First-principles data

| compound | space group | case | experiment | method | remark | result |
|---|---|---|---|---|---|---|
| LaAu | Cmcm | at 2 GPa | - | DFT-r2SCAN | - | volume 26.9 Å³ per atom |
| PtCoOSe | R3m | (10-10) plane strained biaxially by -3.6%, remaining dimensions unchanged | - | DFT-PBE | doubtful | E(ε) − E(0) 54.77 meV per atom |
| face-centered cubic Ti | - | - | Ti (P63/mmc): volume = 17.66 Å³/atom (diffraction) | EAM (force field) | - | volume 17.9 Å³ per atom |
| MgZnO2 | P3m1 | under biaxial strain of +3% in the (0001) plane | - | revPBE | - | harmonic mean of the directional hole effective masses 0.790 mₑ; E(ε) − E(0) 10.33 meV per atom; mean biaxial stress (tension positive) 3.800 GPa |